chalcopyrite copper gallium diselenide, magnesium dopant on a copper site (Mg_Cu), 12.5% Mg by r2SCAN => lattice parameter along the a axis 5.658 angstrom, unit cell dimension c 11.22 angstrom, mean distance between the dopant and its 4 nearest neighbours 2.558 angstrom, relative change in volume per atom 2.853 %
orthorhombic Ge2NBr (space group Pmn2_1) by rev-vdW-DF2 => lattice parameter along the a axis 3.465 angstrom, b lattice parameter 10.62 angstrom, unit cell dimension c 4.199 angstrom, density 5.140 g/cc, average nearest-neighbour interatomic distance 2.177 angstrom, average interlayer distance d 10.62 angstrom
tetragonal tantalum arsenide (space group I4_1md) by PBEsol => lattice parameter along the a axis 3.432 angstrom, unit cell dimension c 11.60 angstrom, density 12.44 g/cc, average nearest-neighbour interatomic distance 2.596 angstrom, min. internuclear distance 2.596 angstrom [measured: a = 3.431, c = 11.625 Å]
3C-silicon carbide, arsenic dopant on a carbon site (As_C), 1 in 27 by PBEsol => lattice parameter along the a axis 4.397 angstrom, mean distance between the dopant and its 4 nearest neighbours 2.199 angstrom, relative change in volume per atom 2.628 %
orthorhombic TiTaGe2Si2 (space group F222) by PBEsol => lattice parameter along the a axis 4.867 angstrom, b lattice parameter 8.406 angstrom, unit cell dimension c 8.707 angstrom, density 8.023 g/cc, average nearest-neighbour interatomic distance 2.578 angstrom, min. internuclear distance 2.565 angstrom
trigonal GaAlNAs (space group P3m1) by PBE => lattice parameter along the a axis 3.605 angstrom, unit cell dimension c 12.01 angstrom
triclinic SnSi2Ge3 (space group P1), boron dopant on a silicon site (B_Si) (site 4 of 4), 1 in 12 by PBEsol => lattice parameter along the a axis 3.993 angstrom, b lattice parameter 8.053 angstrom, unit cell dimension c 9.030 angstrom, mean distance between the dopant and its 4 nearest neighbours 2.160 angstrom, relative change in volume per atom -2.443 %
trigonal InGaSe2 (space group P3m1) by r2SCAN+D3(BJ) => lattice parameter along the a axis 3.882 angstrom, unit cell dimension c 24.76 angstrom